Calculated properties

Q: What does r²SCAN give for Ir3Si2 (space group P-3m1, No. 164) (+1% biaxial strain in the (0001) plane)?
A: The volume per atom is 14.3 Å3/atom.

Task: estimate the PET-MAD-S 1.6 (machine-learned potential) result for Ba2Au6MgTl5 (space group Pm, No. 6).
Answer: min. optical phonon freq. at Γ (imag. as negative) 22.78 cm-1

Task: estimate the GGA-PBEsol result for LaFeIrSi2 (space group I-4m2, No. 119).
Answer: near-Fermi-level density of states (DOS, window half-width ≈ 0.2 eV) 0.551 states/eV per atom

Q: What does HSE give for Lu2Mn2O3Se2 (space group I4/mmm) (on the lattice of Lu2Fe2O3Se2) (remark: doubtful)?
A: The calculated Eg is 0.81 eV.

Task: estimate the HSE result for CaNiF6 (space group R-3, No. 148).
Answer: calculated smallest direct gap 4.403 eV and median optical excitation energy 7.002 eV

Q: What does mBEEF give for La6IrO12 (space group R-3) (+2% biaxial strain in the (0001) plane)?
A: The net magnetic moment μ is 0.16 Bohr magnetons per atom.

Q: What does GGA-PBEsol give for GaAlPSb (space group P-4m2, No. 115)?
A: The volume per atom is 24.3 Å3/atom.

Task: estimate the r²SCAN result for NiPdZn10 (space group Imm2, No. 44) (+2.25% uniaxial strain along [010], other dimensions held).
Answer: near-Fermi-level density of states (DOS, window half-width ≈ 0.4 eV) 0.278 states/eV per atom, ΔE vs. the undeformed cell 4.193 meV per atom and uniaxial stress (tension positive) 4.318 GPa

Experiment gives HfO2 (monoclinic, P21/c) a smallest direct gap of 5.61 eV (powder, 300 K, diffuse reflectance).
Task: estimate the r2SCAN+rVV10 result for tetragonal hafnia.
Answer: calculated smallest direct gap 5.332 eV

Q: What does rev-vdW-DF2 give for AuHSe (space group P-1, No. 2)?
A: The near-Fermi-level density of states (DOS, window half-width ≈ 0.2 eV) is 0.467 states/eV per atom, the arithmetic mean of the Voigt and Reuss shear moduli is 6.80 GPa, the E_VRH is 17.63 GPa and the Poisson's ratio (Hill) is 0.296.

Task: estimate the HSE result for Ga8In4AsPSb10 (space group Cm, No. 8).
Answer: calculated Eg 0.00 eV

Task: estimate the HSE result for MgHgPb2P4 (space group I-4, No. 82).
Answer: calculated smallest direct gap 0.347 eV and hole effective mass mh* harmonically averaged over directions 0.084 m_e

Task: estimate the ωB97X result for Sr3GeH2 (space group Cmcm, No. 63) (on the lattice of Sr3PbH2).
Answer: calculated Eg 3.98 eV

Task: estimate the mBJ result for ZrSnSi2O8 (space group I-4, No. 82) (remark: doubtful).
Answer: hole effective mass mh* harmonically averaged over directions 2.037 m_e

Q: What does MACE-MPA-0 (machine-learned potential) give for YPd5Se (space group P4/mmm)?
A: The elastic modulus C44 is 36.04 GPa, the Poisson's ratio (Hill) is 0.359, the polycrystalline P-wave velocity is 4.158 km s⁻¹, the polycrystalline shear wave velocity is 1.951 km s⁻¹ and the Debye temperature (elastic) is 250.3 K.

Q: What does r²SCAN give for MnFe3 (space group Pmma, No. 51)?
A: The volume per atom is 11.4 Å3/atom.

Q: What does r²SCAN give for Pd3Ni3GeSi5 (space group P4mm, No. 99) (-1.2% uniaxial strain along [110])?
A: The average Poisson strain is 0.253 %.

Q: What does GGA-PBEsol give for CrAg7 (space group I4/mmm) (remark: not the ground state)?
A: The volume per atom is 16.6 Å3/atom.

Measurements on MnCoGe (hexagonal Ni2In-type, P63/mmc) find an ordered moment of 2.4 μB (for Mn, NMR).
Q: What does DFT-LDA give for MnCoGe (space group P-62m, No. 189)?
A: The near-Fermi-level density of states (DOS, window half-width ≈ 0.2 eV) is 0.769 states/eV per atom, the spin polarization near EF is -24.00 % and the largest atomic spin magnetic moment is 2.889 μ_B.

Task: estimate the GGA-PBEsol result for MnFe8Pt2Pd (space group Amm2, No. 38) (remark: not the ground state).
Answer: volume per atom 12.5 Å3/atom

Q: What does r²SCAN give for PtGeTe (space group Pca2_1, No. 29)?
A: The calculated smallest direct gap is 0.651 eV.

Task: estimate the SCAN+rVV10 result for Zr4Se3S (space group C2).
Answer: E_f -1.61 eV atom⁻¹

Task: estimate the GGA-PBEsol result for LiGaC4N4 (space group P-43m, No. 215) (remark: doubtful).
Answer: CBM effective mass 2.46 m_e

Task: estimate the r²SCAN result for In2Al2NAs3 (space group P3m1, No. 156) (on the lattice of In2Ga2NAs3).
Answer: mean NN distance 2.378 angstrom and ⟨d⟩ from the Al site to its 4 NNs 2.403 angstrom

Q: What does vdW-DF2 give for carbon tetrafluoride (space group C2/c, No. 15)?
A: The min. optical phonon freq. at Γ (imag. as negative) is 43.88 cm-1.

Q: What does r²SCAN give for Mg2SbPO6 (space group Cmcm)?
A: The lattice parameter a is 7.782 angstrom, the unit-cell parameter b is 11.90 angstrom, the c is 5.215 angstrom, the D_calc is 4.087 g/cc and the mean NN distance is 1.777 angstrom.

Q: What does HLE17 give for TaPt2Se4STe (space group Cm)?
A: The calculated Eg is 0.00 eV.

Q: What does r²SCAN give for Ba2Cu2PAs (space group P-6m2, No. 187) (-3% biaxial strain in the (10-10) plane) (remark: doubtful)?
A: The ΔE vs. the undeformed cell is 18.64 meV per atom.

Q: What does GGA-PBEsol give for In4NPBi2 (space group P3m1, No. 156) (at 2 GPa)?
A: The (V − V0)/V0 is -6.199 %.

Q: What does HSE give for MgZnNa4Si2Se8 (space group Amm2, No. 38) (at 2 GPa)?
A: The calculated smallest direct gap is 2.327 eV.

Task: estimate the HSE result for MoPt3Si5 (space group P3m1, No. 156).
Answer: near-Fermi-level density of states (DOS, window half-width ≈ 0.2 eV) 0.358 states/eV per atom

When NiWO4 (P2/c) is measured, the band gap is 2.97 eV (wolframite).
Q: What does PBEsol+DMFT give for wolframite-type nickel tungstate?
A: The calculated Eg is 3.00 eV.